## TiSn (P6/mmm)
HSE06 results
net spin moment: 0.42 μB/atom

## Li2ZnCl2Br2 (Cmmm, no. 65)
LDA results
remark: doubtful
mh* (harmonic average over directions): 0.821 m0

## ZrGaAl2 (I4/mmm, no. 139), at 20 GPa
vdW-DF3-opt1 results
electronic DOS in a window of about ±0.2 eV centered on the Fermi energy: 0.291 states/eV per atom
average band velocity magnitude at EF: 6.771 10⁵ m/s

## GaAl6As5Bi2 (R3m, no. 160)
PET-MAD-S 1.6 (machine-learned potential) results
polycrystalline shear modulus in the Voigt-Reuss-Hill approximation: 33.82 GPa
Young's modulus E in the Hill approximation: 85.16 GPa
elastic constant C11: 106.6 GPa
elastic constant C12: 36.35 GPa
elastic constant C13: 30.19 GPa
elastic constant C33: 124.2 GPa

## MgSn2GeO4 (I4mm)
optB88-vdW results
volume per atom: 17.0 Å³/atom

## NaInS2 (P-3m1, no. 164)
PBEsol results
remark: without LO-TO splitting
highest-frequency Γ mode without LO–TO splitting: 284 cm-1
measured: NaInS2 (rhombohedral layered, R-3m): highest zone-centre phonon 293 cm⁻¹ (film, 300 K, Raman)

## ScSi2 (P2_1/m, no. 11), same cell size and shape as TiSi2
PET-OMat-S (machine-learned potential) results
frequency of the lowest Γ-point optical mode (negative values denote imaginary frequencies): 197.3 cm-1

## MgIn3O (Pm-3m)
r²SCAN results
electronic DOS in a window of about ±0.4 eV centered on the Fermi energy: 0.454 states/eV per atom
Γ-point frequency of the computational cell's topmost phonon branch: 235.3 cm-1

## In4NPSbAs (I-4, no. 82)
PBEsol results
elastic constant C44: 40.34 GPa
Γ-point frequency of the computational cell's topmost phonon branch: 477.0 cm-1
mixing enthalpy with respect to I-4 In4NPAs2 and I-4 In4NPSb2: -3.146 meV/atom
ν_VRH: 0.312
empirically estimated Vickers hardness: 4.355 GPa
polycrystalline longitudinal sound velocity: 4.252 km/s

## MgTlAlSeTe3 (P1)
HSE06 results
remark: without LO-TO splitting
highest-frequency Γ mode without LO–TO splitting: 341 cm-1

## ordered In0.5Al0.5Sb (Pmm2, no. 25)
LDA results
volume per atom: 30.9 Å³/atom

## NiAs-type TiS, (10-10) in-plane biaxial strain of -2.4%
HISS results
average band velocity magnitude at EF: 3.583 10⁵ m/s
strain energy Es: 12.30 meV/atom
average in-plane stress (tensile positive): -6.952 GPa

## chalcopyrite MgSiAs2 (I-42d, no. 122), (100) in-plane biaxial strain of -0.8%
HSE06 results
calculated band gap: 1.79 eV
measured: unstrained MgSiAs2 (I-42d): band gap 1.83 eV

## VSnS2Se2 (P-3m1, no. 164)
rVV10 results
compression modulus: 39 GPa

## Ca2Rh (I4/mmm, no. 139)
HISS results
calculated band gap: 0.00 eV

## Cu2MnSnSSe3 (Cm, no. 8)
AM05 results
remark: doubtful: it includes the strain energy of another functional's geometry
enthalpy of formation: -0.28 eV per atom

## Cs2ScAlTe4 (C2, no. 5), (001) in-plane biaxial strain of +3%, no out-of-plane cell relaxation
r²SCAN results
mean distance to the closest neighbouring atom: 3.016 Å
shortest bond length from Te to its first coordination sphere: 2.643 Å
longest center-to-vertex distance in the Te coordination polyhedron: 2.781 Å

## La2NbVO8 (I-4m2)
PBEsol results
transverse elastic wave velocity in the polycrystal: 2.644 km/s
θD from elastic constants: 355.2 K

## Cd3ZnTe3S (Pmm2, no. 25)
DD-RSH-CAM+SOC results
calculated band gap: 1.39 eV

## ordered CdSe0.25Te0.75 (P4/mmm, no. 123)
TASK results
electronic DOS in a window of about ±0.2 eV centered on the Fermi energy: 0.212 states/eV per atom

## MgZn7Si4 (P-43m)
r²SCAN results
volume per atom: 17.1 Å³/atom

## Cs3Nb2BiO9 (P-3m1, no. 164)
MACE-MPA-0 (machine-learned potential) results
frequency of the lowest Γ-point optical mode (negative values denote imaginary frequencies): -202.0 cm-1

## ScPdCuGe2 (I-4m2, no. 119)
HSE06 results
volume per atom: 16.5 Å³/atom

## L10 MnRh (P4/mmm, no. 123)
r²SCAN results
volume per atom: 13.8 Å³/atom
measured: volume 13.75 Å³/atom (diffraction)